sX-LDA predicts that GeLa2Pd4Sb3 (space group P-4m2) has a calculated band gap E_g of 0.00 eV.
hybrid DFT (HSE06) gives Co (space group Cmcm) (FM state) a calculated band gap E_g of 0.00 eV. In experiments on Co (P63/mmc), the band gap is 0 eV (a metal, no gap).
PET-OMat-S (machine-learned potential) gives AlGaIn5P7 (space group R3m) a volume per atom of 24.8 Å³ per atom.
DFT (PBEsol) gives NpSbSe (space group P4/nmm) a formation energy per atom of -0.71 eV/atom.
DFT-LDA predicts that Ba2IrAu (space group R3m) has a calculated band gap E_g of 0.00 eV.
hybrid DFT (HSE06) predicts that Al2IrRh3W2 (space group Cmmm) (remark: doubtful: it includes the strain energy of another functional's geometry) has an energy relative to the I4mm ordering of -0.289 meV per atom.
WC predicts that C3Ti2V2 (space group R3m) (under an applied pressure of 6 GPa) has an electronic DOS in a window of about ±0.2 eV centered on the Fermi energy of 0.471 states/eV per atom.
DFT (PBEsol) gives FeCo6Sb (space group P4/mmm) an electronic DOS in a window of about ±0.2 eV centered on the Fermi energy of 1.365 states/eV per atom, a spin polarisation in the vicinity of the Fermi level of -52.22 % and a max. atomic spin moment m_s of 2.386 μB.
hybrid DFT (HSE06) predicts that CdS (space group R3m) (under an applied pressure of 6 GPa) has an average electron effective mass of 0.18 m0. When CdS (P63mc) at ambient pressure is measured, the electron mass is 0.2 m_e (at Γ).
BEEF-vdW predicts that CoHfSi2Ta (space group I-4m2) has a volume per atom of 15.8 Å³ per atom.
HSE03 gives Na3LiGa4C4 (space group P-6m2) a calculated band gap E_g of 0.51 eV.
hybrid DFT (HSE06) predicts that Mn2Ni2PdPt (space group P4/mmm) has a calculated band gap E_g of 0.00 eV.